DFT results

crystal, symmetry, system, functional, computed Eg [eV], measured
SnGe3Se4, #6, -, HSE06@PBE, 1.07, -
AsNbS4, #82, -, PBE+D3(BJ), 0.38, -
OsNi2Si, #225, -, PBE, 0.00, -
Hf2TiNb3N6, #156, -, PBE, 0.00, -
Pt2CuAl6, #164, pressurized to 4 GPa, TPSS, 0.00, -
MgZnGaAl3O8, R3m, -1.6% biaxial strain in the (0001) plane, PBE, 4.05, -
MoO3, -, sheet, HSE06, 3.22, -
Fe7Co, #10, -1% uniaxial strain parallel to [010], PBEsol, 0.00, -
CdZnSSe, #25, -, PBE0@PBE, 2.50, "Cd0.5Zn0.5S0.5Se0.5 (wurtzite, P63mc): band gap 2.43 eV (film, 300 K, optical transmission)"
SnSSe, #10, -, LDA, 0.57, "SnSSe (alloy, P-3m1): band gap 1.59 eV (nanostructure, diffuse reflectance)"
cubic barium titanate, #221, -, GW (G0W0@LDA), 3.14, "band gap 3.41 eV (thermal gap from high-temperature equilibrium conductivity (above 600 C), conductivity minimum vs PO2)"
strontium magnesium tungstate, #87, "ε_biax = -3.6% in the (001) plane, all other strains zero", PBE0@PBE, 5.63, "unstrained Sr2MgWO6 (I4/m): optical gap 3.6 eV (onset of absorption, approximate)"
Pb2SnTiO6, P4mm, -, PBE, 2.26, -
PdPt3Ni4Si8, #6, pressurized to 5 GPa, PBEsol, 0.00, -
Pd3As, #82, -, r2SCAN, 0.00, -
LiH, P63/mmc, -, PBE, 1.84, -
HfTi2NbN4, #10, -, PBEsol, 0.00, -
CuBiSeCl2, Cmcm, on the lattice of CuBiSCl2, rev-vdW-DF2, 0.91, "unstrained CuBiSeCl2 (Pnma): band gap 1.33 eV (powder, 300 K, diffuse reflectance)"
Al3SbAs2, #156, -1.5% (0001) biaxial strain, PBEsol+D3, 0.46, -
fully lithiated graphite (LiC6), -, +3% (0001) biaxial strain, WC, 0.00, "unstrained LiC6 (P6/mmm): band gap 0 eV (a metal, no gap)"
Cd6S4SeTe, #156, -, PBEsol, 0.00, -
PbBrI, R3m, +2.4% biaxial strain in the (0001) plane, HSE06@PBE, 3.09, -
ZrTaCN, P4/mmm, "+1.6% uniaxial strain along [001], other dimensions held", WC, 0.00, -
In3GaSe3S, -, "sheet, -1.5% biaxial strain in its plane", HSE06, 2.51, -